DFT results

Calculations on the Pt-Pd compound PtPd3 (#65) with r2SCAN yield a density of electronic states g(E) within roughly 0.2 eV on either side of the Fermi level of 1.902 states/eV per atom, a mean magnitude of the group velocity on the Fermi surface of 2.717 10⁵ m/s, a G_Hill of 51.39 GPa, a Hill-averaged Young's modulus of 142.4 GPa, a ν_VRH of 0.386 and a polycrystalline P-wave velocity of 4.402 km s⁻¹.
Calculations on Sc2MnC2 (C2/m) with PBEsol yield a heat of formation of -0.5 eV atom⁻¹.
With HSE06, we obtain for Lu2NbVO8 (lutetium niobium vanadium oxide) (#5) (pressurized to 3 GPa) a calculated VBM–CBM gap of 4.1 eV.
Calculations on TiZrCN (#99) with SCAN yield a V/N of 11 Å^3/atom.
Calculations on C4H4N8O2 (#14) (pressurized to 3 GPa) with PET-OMAD-S+D3(BJ) (machine-learned potential) yield a V/N of 9 Å^3/atom. When C4H4N8O2 (P21/c) at ambient pressure is measured, the volume is 10.03 Å³/atom (153 K, diffraction).
With LDA, we obtain for Ga3Al3N4P2 (P3m1) a density of electronic states g(E) within roughly 0.4 eV on either side of the Fermi level of 0.063 states/eV per atom.
Calculations on Pd2AgCu2In (P-6m2) (on the lattice of Ni2AgCu2In) with r2SCAN yield a density of electronic states g(E) within roughly 0.2 eV on either side of the Fermi level of 0.307 states/eV per atom.
With r2SCAN+rVV10, we obtain for Y3CoTe (yttrium cobalt telluride) (#11) a calculated VBM–CBM gap of 0.0 eV.